First-principles data

DFT-HSE06 predicts that RaBeSe2 (space group C2/m) has a theoretical band gap of 3.1 eV. r²SCAN+rVV10 predicts that CsLiO2 (space group Cmme, No. 67) has a theoretical band gap of 3.3 eV. r²SCAN+rVV10 gives Ag2Te4W (space group I-42m, No. 121) a theoretical band gap of 0.6 eV. DFT-r2SCAN predicts that Ba2BiSbO6 (space group Fm-3m) has a theoretical band gap of 2.2 eV. DFT-HSE06 gives Na2TiCl6 (space group P-31m) a theoretical band gap of 3.4 eV. DFT-HSE06 gives CaH3Li (space group Pm-3m, No. 221) a theoretical band gap of 2.2 eV. DD-RSH-CAM with spin-orbit coupling gives 2H-I2Pb a theoretical band gap of 2.6 eV. In experiments on it, the band gap is 2.32 eV (298 K, direct). DFT-r2SCAN gives O3Rb2Sn (space group Cmcm, No. 63) a theoretical band gap of 3.0 eV. DFT-r2SCAN predicts that CaSiSe3 (space group P-1) has a theoretical band gap of 2.4 eV. DFT-HSE06 gives elpasolite Cl6Cs2LiY a theoretical band gap of 6.3 eV. As measured, it has a band gap of 7.5 eV (estimate from optical spectroscopy). DFT-r2SCAN predicts that Cu5Ga (space group Pmmn, No. 59) has a theoretical band gap of 0.0 eV. DFT-HSE06 gives BaInScSe4 (space group Pnma, No. 62) a theoretical band gap of 2.1 eV. DFT-HSE06 gives AuO2Sc (space group R-3m, No. 166) a theoretical band gap of 3.0 eV. GW (G0W0@r²SCAN) gives Ba2HfO6Si (space group Fm-3m, No. 225) a theoretical band gap of 6.3 eV. DFT-r2SCAN gives Ag2SeO4 (space group Fddd) a theoretical band gap of 0.9 eV. an optimally tuned hybrid with spin-orbit coupling gives AgAlGeSe4 (space group I-4, No. 82) a theoretical band gap of 2.9 eV. In experiments on AgAlGeSe4 (phase not stated), the band gap is 2.02 eV.